Benchmark for CeIrSi (P213)

Volume. Calculations give 21.27 Å³/atom with r2SCAN and 21.05 Å³/atom with PBE. Measurements give 20.75 Å³/atom (diffraction).